## MnS in Cmc21
PBEsol+U results
volume: 22.1 A^3/atom
experiment: MnS (F-43m): volume 21.95 Å³/atom (diffraction)

## KAgC2 in P4/mmm, biaxial ε∥ = -2.25%, (110) plane
r²SCAN results
volume: 23.0 A^3/atom

## BaRhAg2 in R3m
r²SCAN results
volume: 25.7 A^3/atom

## CrPt5 in P-62m
optB88-vdW results
remark: not the ground state
volume: 15.4 A^3/atom

## Ti2Pt2S3Se5 in Pm, +2.25% uniaxial deformation along [001]
optB88-vdW results
volume: 21.9 A^3/atom

## YAuTe2 in R-3m
r²SCAN results
volume: 37.3 A^3/atom

## BaCaMg2Au4Sn2 in C222
HSE06 results
volume: 24.5 A^3/atom

## MoCo4Al3 in P4/mmm
HSE06 results
volume: 12.2 A^3/atom